{"formula": "LiGaGe", "sg": "P63mc", "case": "(11-20) surface, 4.2 Å film", "xc": "SCAN", "valence band maximum below the vacuum level [eV]": 3.71}
{"formula": "scheelite strontium tungsten oxide", "sg": "No. 88", "case": "neutral v(Sr) center, 24-site supercell, all Δμ = 0 relative to the elemental phases", "xc": "GGA-PBE", "E_form [eV]": 10.89}
{"formula": "ordered InSe₀.₇₅S₀.₂₅", "case": "isolated sheet", "xc": "MACE-MPA-0 (machine-learned potential)", "ΔHf [eV/atom]": -0.53}
{"formula": "GaMo₆Sb", "sg": "No. 200", "case": "neutral Mo(Ga) center, 32-site supercell, all Δμ = 0 relative to the elemental phases", "xc": "GGA-PBE", "E_form [eV]": 1.49}
{"formula": "AuNi₂", "sg": "No. 12", "xc": "GGA-PBEsol", "remark": "doubtful: it includes the strain energy of another functional's geometry", "ΔHf [eV/atom]": 0.16}
{"formula": "TiHf₂CN₂", "sg": "No. 156", "case": "P(C) center, 1 of 4 replaced", "xc": "r²SCAN", "remark": "doubtful", "substitution energy [eV]": 1.50}
{"formula": "CuAl", "sg": "No. 12", "case": "(100) slab, 11.3 Å thick layer", "xc": "LDA", "remark": "doubtful: it includes the strain energy of another functional's geometry", "γ_surf [J/m^2]": 1.49}
{"formula": "InGaSe2", "sg": "Pm", "xc": "SevenNet-l3i5+D3(BJ) (machine-learned potential)", "mean atomic volume [Å3/atom]": 27.0}
{"formula": "NiZr", "case": "thin film exposing the (010) face, thickness ~15 Å, Ti replacing the outermost Zr atoms", "xc": "GGA-PBE", "electronic density of states near the Fermi level (within about 0.2 eV) [states/eV per atom]": 1.010}
{"formula": "rock-salt germanium(II) telluride", "xc": "GGA-PBEsol", "GH [GPa]": 48.00, "Hill Young's modulus EH [GPa]": 112.8, "elastic tensor component C11 [GPa]": 181.5, "elastic tensor component C12 [GPa]": -3.76, "elastic tensor component C44 [GPa]": 29.90, "experimental value": "GeTe (R3m): shear modulus = 20 GPa (resonant ultrasound spectroscopy at room temperature); GeTe (rhombohedral, R3m): Young's modulus = 58.5 GPa (ceramic, 300 K, derived from ultrasonic sound velocities)"}
{"formula": "ordered Sc₀.₇₅In₀.₂₅N", "sg": "No. 139", "case": "neutral v(In) center, 32-site supercell, all Δμ = 0 relative to the elemental phases", "xc": "r²SCAN", "E_form [eV]": 5.12}
{"formula": "In₆P₅As", "sg": "No. 1", "case": "Si(P) center (site 4 of 5), 1 of 10 replaced", "xc": "GGA-PBE", "a [Å]": 4.252, "length of lattice vector b [Å]": 7.306, "c lattice constant [Å]": 11.30, "mean distance between the dopant and its 4 nearest neighbours [Å]": 2.594, "relative change in volume per atom [%]": 0.598}
{"formula": "FeCoB", "sg": "Ima2", "case": "C substituting for B, 25% C", "xc": "GGA-PBEsol", "electronic density of states near the Fermi level (within about 0.4 eV) [states/eV per atom]": 0.847, "DOS spin polarization near EF [%]": -33.47, "total magnetic moment per cell [μ_B]": 11.27, "highest spin magnetic moment among all atomic sites [μ_B]": 1.835}
{"formula": "LaY2LuO6", "sg": "P3m1", "case": "neutral Lu interstitial, 30-atom cell", "xc": "GGA-PBEsol", "computed maximum gap around the Fermi energy [eV]": 2.733, "computed occupied-unoccupied gap [eV]": 0.000}
{"formula": "Cu4SnAs10", "sg": "R3m", "case": "Pt substituting for Cu (4-fold site), 1 in 8", "xc": "GGA-PBE", "a [Å]": 7.946, "c lattice constant [Å]": 19.50, "mean distance between the dopant and its 4 nearest neighbours [Å]": 2.403, "relative change in volume per atom [%]": 2.039}
{"formula": "vacancy-ordered double perovskite cesium hexachlorostannate(IV)", "sg": "No. 225", "xc": "GGA-PBE", "a [Å]": 10.76, "experimental value": "a = 10.355 Å (K2PtCl6 type)"}
{"formula": "Mo₄W₃", "sg": "No. 12", "xc": "r²SCAN", "electronic density of states near the Fermi level (within about 0.2 eV) [states/eV per atom]": 0.505}
{"formula": "GaAl2As3", "sg": "P3m1", "case": "(11-20) surface, 8.0 Å film", "xc": "GGA-PBEsol", "γ_surf [J/m^2]": 0.76}
{"formula": "In₄Au", "sg": "No. 68", "case": "(110) slab, 5.6 Å thick layer", "xc": "WC", "remark": "doubtful: it includes the strain energy of another functional's geometry", "γ_surf [J/m^2]": 0.58}
{"formula": "InAlPBi", "sg": "R3m", "case": "(11-20) surface, 4.3 Å film", "xc": "GGA-PBEsol", "γ_surf [J/m^2]": 0.43}
{"formula": "VKSe₂", "sg": "No. 15", "case": "(001) slab, 5.2 Å thick layer", "xc": "optB88-vdW", "EA [eV]": 3.82}
{"formula": "ordered Al₀.₅Ga₀.₅BP₂", "sg": "No. 156", "case": "neutral B(P) center (site 2 of 4), 32-site supercell, all Δμ = 0 relative to the elemental phases", "xc": "MACE-MPA-0 (machine-learned potential)", "E_form [eV]": 1.30}
{"formula": "ordered Hg₀.₅Zn₀.₅Se₀.₅Te₀.₅", "sg": "No. 160", "xc": "GGA-PBE", "remark": "doubtful: it includes the strain energy of another functional's geometry", "ΔHf [eV/atom]": -0.29}
{"formula": "Sn₂Si₅C", "sg": "No. 111", "xc": "r²SCAN", "remark": "doubtful: the cell and its end members may not have kept one structure", "mixing energy relative to Sn₃Si₅ and Si₅C₃ in the P-43m structure [meV per atom]": 260.4}